Computed values

MoO3-II [P2_1/m], +3% (001) biaxial strain
functional: HISS
calculated band gap: 4.4 eV
observed: unstrained MoO3 (orthorhombic alpha-MoO3, Pnma): band gap 3.2 eV

MoPt2-type VPt2 [Immm], -1% biaxial strain in the (001) plane
functional: HSE
calculated band gap: 0.0 eV